First-principles data

LiTaIrAl (space group F-43m, #216) (under 12 GPa) was studied in PBEsol+D3(BJ)-ATM (remark: without LO-TO splitting), where its top optical phonon equals 500 cm-1.
SrAgP (space group P-6m2) was studied in DFT (PBEsol) (remark: without LO-TO splitting), where its top optical phonon equals 253 cm-1.
Within DFT (PBEsol), MgZr2Sn (space group I4/mmm, #139) (remark: without LO-TO splitting) is found to have a top optical phonon of 281 cm-1.
MnGaSi (space group I4/mmm) (+2% biaxial strain in the (001) plane, other dimensions held) was studied in r2SCAN meta-GGA (remark: without LO-TO splitting), where its top optical phonon equals 464 cm-1.
Within DFT (PBEsol), NbPd2 (space group I4/mmm, #139) (remark: without LO-TO splitting) is found to have a top optical phonon of 206 cm-1.
Within DFT (PBEsol), Sr2PtZn (space group Amm2, #38) (remark: without LO-TO splitting) is found to have a top optical phonon of 180 cm-1.
Within DFT (PBEsol), Al4AsSbBi2 (space group P2/m) (at 1 GPa) (remark: without LO-TO splitting) is found to have a top optical phonon of 275 cm-1.
Be4CdTe5 (space group I-4m2) was studied in r2SCAN meta-GGA (remark: without LO-TO splitting), where its top optical phonon equals 512 cm-1.
Within PET-OMat-S (machine-learned potential), PbCdSn2Sb4 (space group I-4, #82) (-0.8% equibiaxial strain in (001)) (remark: without LO-TO splitting) is found to have a top optical phonon of 155 cm-1.
Within DFT (PBEsol), CoSn2 (space group I4/mcm, #140) (uniaxial [100] strain of +1.2%) (remark: without LO-TO splitting) is found to have a top optical phonon of 229 cm-1.
In3GaN2Sb2 (space group C2/m) was studied in DFT (PBEsol) (remark: without LO-TO splitting), where its top optical phonon equals 413 cm-1.
Within r2SCAN meta-GGA, Sc2SiGeO7 (space group Cm, #8) (-1.5% equibiaxial strain in (001)) (remark: without LO-TO splitting) is found to have a top optical phonon of 1113 cm-1.
Within r2SCAN meta-GGA, B8 BaO (-2% equibiaxial strain in (11-20)) (remark: without LO-TO splitting) is found to have a top optical phonon of 444 cm-1. Experiment gives unstrained BaO (Fm-3m) a highest zone-centre phonon of 146 cm⁻¹ (infrared TO mode).
Be2CdZn2S5 (space group R3m, #160) (under 4 GPa) was studied in DFT (PBEsol) (remark: without LO-TO splitting), where its top optical phonon equals 650 cm-1.
Within r2SCAN meta-GGA, ScAgSSe (space group Cm, #8) (-3% (010) biaxial strain, out-of-plane dimension fixed) (remark: without LO-TO splitting) is found to have a top optical phonon of 327 cm-1.
Within r²SCAN+D4, PNO (space group P3_2, #145) (remark: without LO-TO splitting) is found to have a top optical phonon of 1343 cm-1.
ordered Cd0.5Zn0.5S0.25Te0.75 (space group Pmm2, #25) was studied in DFT (PBEsol) (remark: without LO-TO splitting), where its top optical phonon equals 248 cm-1.
MoPt4 (space group I4/m, #87) (+0.5% equibiaxial strain in (001)) was studied in DFT (PBEsol) (remark: without LO-TO splitting), where its top optical phonon equals 173 cm-1.
Y2Co2Te (space group P-6m2) was studied in MACE-MPA-0 (machine-learned potential) (remark: without LO-TO splitting), where its top optical phonon equals 181 cm-1.
Within optPBE-vdW, MgPtCuSn (space group F-43m, #216) (remark: without LO-TO splitting) is found to have a top optical phonon of 230 cm-1.
Ga7NSb6 (space group I-4m2, #119) was studied in DFT (PBEsol) (remark: without LO-TO splitting), where its top optical phonon equals 280 cm-1.
ordered InP0.4As0.4Sb0.2 (space group R3m, #160) was studied in DFT (PBEsol) (remark: without LO-TO splitting), where its top optical phonon equals 310 cm-1.
ordered KCd0.5Zn0.5F3 (space group Fm-3m, #225) was studied in DFT (PBEsol) (remark: without LO-TO splitting), where its top optical phonon equals 517 cm-1.
Ruddlesden-Popper Ba2ZrO4 (space group I4/mmm, #139) was studied in HSE06 hybrid DFT (remark: without LO-TO splitting), where its top optical phonon equals 542 cm-1.